Computed values

Q: What does HSE03 give for a two-dimensional crystal of Nb1 S1 Se1?
A: The computed band gap is 0.00 eV.

Q: What does LDA give for Cu1 Pt1 Sn2 (Pnnm)?
A: The computed band gap is 0.00 eV.

Q: What does r²SCAN+rVV10 give for ordered Zr0.5Ti0.5O (P321)?
A: The computed band gap is 0.00 eV.

Task: estimate the HSE06 result for a two-dimensional crystal of ordered Sn1.5Ge1.5H (Cl substituted for the outermost H atoms) (remark: doubtful: the step to a band edge, which was taken from another method's bands, may not hold here).
Answer: computed band gap 0.00 eV

Task: estimate the PBEsol result for Ge2 Rh2 Y1 (I4/mmm).
Answer: computed band gap 0.00 eV

Task: estimate the PBEsol0 result for Mg2TiSiO6 (Cm).
Answer: computed band gap 4.41 eV

Q: What does PBEsol give for the (100) surface of NiAgCu2 (I-4m2) (3.7 Å film)?
A: The computed band gap is 0.00 eV.

Q: What does HSE06@PBE give for an Al1 As3 Ga1 In1(11-20) slab (P3m1) (6.2 Å thick)?
A: The computed band gap is 0.90 eV.

Task: estimate the WC result for ordered In0.25Ga0.75As (Cm).
Answer: computed band gap 0.00 eV
When In0.25Ga0.75As (alloy, F-43m) is measured, the band gap is 1.18 eV (film, strained on GaAs, optical measurement).

Q: What does LDA give for the (11-20) surface of wurtzite InAs (P63mc) (6.4 Å film)?
A: The computed band gap is 1.00 eV.
In the lab, InAs (wurtzite, P63mc) shows a band gap of 0.48 eV (nanostructure, 10 K, polarized photocurrent spectroscopy).

Task: estimate the r²SCAN+D3(BJ) result for alpha-cristobalite SiO2 (P43212).
Answer: computed band gap 6.21 eV
Experiment gives SiO2 (amorphous, fused silica) a band gap of 8.9 eV.

Task: estimate the WC result for the (001) surface of CdO (Fm-3m) (16.3 Å film).
Answer: computed band gap 0.00 eV
When bulk CdO (Fm-3m) is measured, the optical gap is 2.3 eV (direct).

Task: estimate the PBE0 result for Cd1 In1 O4 Sc1 (R3m).
Answer: computed band gap 3.53 eV

Q: What does HSE06@PBE give for Ag1 K1 O2 (P2_1/c)?
A: The computed band gap is 1.97 eV.

Task: estimate the PBEsol result for an Ag3 Cu1 Sn2(010) slab (Immm) (8.4 Å thick).
Answer: computed band gap 0.00 eV

Q: What does HSEsol give for a rocksalt strontium telluride(110) slab (Fm-3m) (9.4 Å thick)?
A: The computed band gap is 2.40 eV.
Measurements on bulk SrTe (Fm-3m) find a smallest direct gap of 3.6 eV (optical spectroscopy).

Task: estimate the PBE result for Mn1 Ni2 (I4/mmm).
Answer: computed band gap 0.00 eV

Q: What does PBE0@PBE give for a two-dimensional crystal of orthorhombic germanium monosulfide (2-layer-thick film)?
A: The computed band gap is 2.63 eV.
Measurements on GeS (Pnma) find a band gap of 1.6 eV (nanostructure, 60 layers, absorption edge).

Q: What does HSE06 give for an Ag1 I1 O4(100) slab (I-42m) (10.4 Å thick)?
A: The computed band gap is 1.77 eV.
Experiment gives bulk Ag1 I1 O4 (I41/a) an optical gap of 1.69 eV (powder, direct, UV-vis diffuse reflectance).

Q: What does LDA give for a rocksalt titanium nitride(110) slab (6.0 Å thick)?
A: The computed band gap is 0.00 eV.
Experimentally, bulk TiN (rock-salt (B1), Fm-3m) has a band gap of 0 eV (a metal, no gap).

Task: estimate the HSE06@PBE result for Bi1 Sb3 Se2 Te4 (Cm) (remark: doubtful: the gap is so narrow that the bands may be crossed or inverted).
Answer: computed band gap 0.04 eV

Task: estimate the PBE0@PBE result for an orthorhombic barium chloride(010) slab (Pnma) (9.3 Å thick).
Answer: computed band gap 7.06 eV

Q: What does HSE06 give for an ordered Ga0.2Al0.8P(11-20) slab (R3m) (5.8 Å thick)?
A: The computed band gap is 1.14 eV.

Q: What does HSE06 give for a rocksalt zinc oxide(110) slab (Fm-3m) (10.7 Å thick)?
A: The computed band gap is 1.34 eV.
In experiments on bulk ZnO (hexagonal (C6v)), the band gap is 3.44 eV (single crystal, direct).

Task: estimate the HSE06 result for Al1 Ga1 In1 O6 Sc1 (R3).
Answer: computed band gap 4.73 eV

Q: What does HSE06@PBE give for ordered AlAs0.5P0.5 (Pmc2_1)?
A: The computed band gap is 2.36 eV.

Task: estimate the HSE06 result for Ag3 Nb1 O4 (C2/c).
Answer: computed band gap 2.02 eV

Task: estimate the LDA result for Ag1 Ti3 (Imm2).
Answer: computed band gap 0.00 eV

Task: estimate the PBE0@PBE result for a zincblende gallium arsenide(110) slab (16.3 Å thick).
Answer: computed band gap 1.93 eV
Experimentally, bulk GaAs (cubic, F-43m) has a band gap of 1.35 eV.

Q: What does HSE06 give for the (11-20) surface of Pb3Sn2SSe4 (R3m) (6.4 Å film)?
A: The computed band gap is 0.91 eV.

Task: estimate the HSE06@PBE result for an Al1 B2 N3(100) slab (I-4m2) (8.1 Å thick).
Answer: computed band gap 2.79 eV

Task: estimate the PBEsol result for Au1 Cu1 Sb2 (P-3m1).
Answer: computed band gap 0.00 eV